Computed values

1. W2MoNbS8 (P3m1, #156): optB88-vdW (remark: doubtful: it includes the strain energy of another functional's geometry) E_f -1.0 eV/atom
2. sinoite (disilicon dinitride oxide), (100) plane strained biaxially by +3%: WC conduction-band effective mass 0.51 m_0
3. In2GaAs3 (I-4m2, #119): PBE mean atomic volume 28 Å3/atom
4. Hf3ZrO8 (Pmm2, #25), (100) plane strained biaxially by +1.6%: PBEsol (remark: doubtful) directionally averaged hole effective mass (harmonic mean) 1.191 m_0
5. GeBiInTe4 (I-4m2): PET-OMat-S (machine-learned potential) lowest zone-center optical phonon frequency (negative if imaginary) -102.7 cm-1
6. SnSSe (P3m1), +2.4% biaxial strain in the (0001) plane: r2SCAN calculated bandgap 0.9 eV; vs experimental value: SnSSe (alloy, P-3m1): band gap 1.59 eV (nanostructure, diffuse reflectance)
7. WMoTe4 (Pmmn, #59), -1.5% [001] uniaxial strain: rVV10 conduction-band effective mass 0.52 m_0
8. LuRhCo (Imma, #74), (001) plane strained biaxially by -1.5%: PBEsol unit cell dimension a 4.800 Å, b-axis length 5.181 Å, unit-cell parameter c 7.276 Å, density 12.36 g/cm3, average nearest-neighbor distance 2.600 Å, minimum distance from Rh to its nearest neighbors 2.535 Å
9. C15 ZrV2 (Fd-3m, #227), (001) plane strained biaxially by -2.4%: LDA+SOC density of states within about 0.2 eV of the Fermi energy 1.924 states/eV per atom
10. InCu2 (P-3m1, #164): PBE density of states within about 0.2 eV of the Fermi energy 0.324 states/eV per atom, ⟨v_F⟩ 10.12 10⁵ m/s
11. Rb12IClBr10 (C2/m, #12), under 4.5 GPa pressure: r2SCAN (remark: doubtful) directionally averaged hole effective mass (harmonic mean) 1.087 m_0
12. In2Mn2N3Cl3 (P-6m2, #187), using the Y2Mn2N3Cl3 cell parameters: PBE density of states within about 0.2 eV of the Fermi energy 0.165 states/eV per atom, degree of spin polarisation around E_F 50.89 %, highest spin moment of any atom 3.694 Bohr magnetons
13. NiSn3P4 (I-42m, #121), under 4 GPa pressure: PBE unit cell dimension a 5.626 Å, unit-cell parameter c 11.29 Å, density 5.005 g/cm3, average nearest-neighbor distance 2.304 Å, avg. NN distance at the Sn site (4 neighbors) 2.546 Å
14. Co6PtNi (P-6m2, #187): PBEsol unit cell dimension a 5.030 Å, unit-cell parameter c 4.031 Å, density 11.42 g/cm3, average nearest-neighbor distance 2.447 Å, minimum distance from Ni to its nearest neighbors 2.488 Å, first-shell Ni bond distance (max.) 2.516 Å
15. PbAl2HfO6 (P4/mmm): LDA conduction-band effective mass 0.49 m_0
16. sodium selenite (Na2SeO3) (P321, #150), (0001) plane strained biaxially by +0.75%: PBEsol conduction-band effective mass 1.16 m_0
17. BeCd4Zn3Te8 (Pm, #6): r2SCAN+D4 directionally averaged hole effective mass (harmonic mean) 0.309 m_0
18. indium oxide (In2O3) (Pbcn, #60): LDA (remark: doubtful: it includes the strain energy of another functional's geometry) E_f -1.8 eV/atom; vs experimental value: In2O3 (Ia-3): formation enthalpy -221.5 kcal/mol (298 K)
19. L12 PtAu3, -1% [111] uniaxial strain: r2SCAN unit cell dimension a 4.075 Å, density 19.28 g/cm3, average nearest-neighbor distance 2.868 Å, minimum distance from Pt to its nearest neighbors 2.868 Å, first-shell Pt bond distance (max.) 2.895 Å, average lateral strain 0.426 %
20. Na5InGe2 (P2_1/m, #11): PBE+D3 (remark: doubtful: the average over energy may be far from the value at the Fermi level itself, and can even change the other way) density of states within about 0.4 eV of the Fermi energy 0.169 states/eV per atom
21. Cd4S3Se (Pm, #6): r2SCAN lowest zone-center optical phonon frequency (negative if imaginary) 36.27 cm-1, average high-frequency dielectric constant 5.771, directionally averaged long-wavelength refractive index 2.402; vs experimental value: CdSe0.25S0.75 (alloy, P63mc): refractive index 2.32 (film, transmission)
22. SiGe (Pmma, #51): PBE mean atomic volume 22 Å3/atom
23. SnSi2 (P3m1): PBEsol mean atomic volume 24 Å3/atom
24. Al2Se2Te (R-3m, #166): PBE+D3 K_0 38 GPa
25. Hf3SnO8 (P-43m, #215): PBE (remark: doubtful) directionally averaged hole effective mass (harmonic mean) 2.232 m_0
26. indium disilicate (In2Si2O7) (C2/m, #12): PBEsol mean atomic volume 12 Å3/atom; vs experimental value: volume 11.89 Å³/atom (300 K, diffraction)
27. KLaTi2O6 (Amm2, #38), +2% strain along the [001] axis, no transverse cell relaxation: PBE strain energy per atom 2.404 meV/atom, axial stress under uniaxial loading (tensile positive) 3.341 GPa
28. 2H-BaMnO3 (P63/mmc), no spin: PBEsol energy referenced to the solution from a ferromagnetic initial guess 471.3 meV per Mn atom
29. Mo2SSe2Te (P3m1, #156), (0001) plane strained biaxially by +0.5%: MACE-MPA-0+D3(BJ) (machine-learned potential) (remark: without LO-TO splitting) ω_max(Γ) 387 cm-1
30. Ta4WVC6 (P3m1, #156), (0001)-plane biaxial strain: -3.6%, cell clamped out of plane: PBE density of states within about 0.4 eV of the Fermi energy 0.353 states/eV per atom, strain energy per atom 72.66 meV/atom, mean in-plane stress (negative in compression) -32.17 GPa
31. HfTaCSi (R3m, #160), (0001) plane strained biaxially by +1.2%: PBE out-of-plane strain normal to (0001) -1.618 %
32. ferroelectric sodium nitrite: GW (G0W0@PBE) calculated bandgap 6.6 eV; vs experimental value: optical gap 3.14 eV (293 K)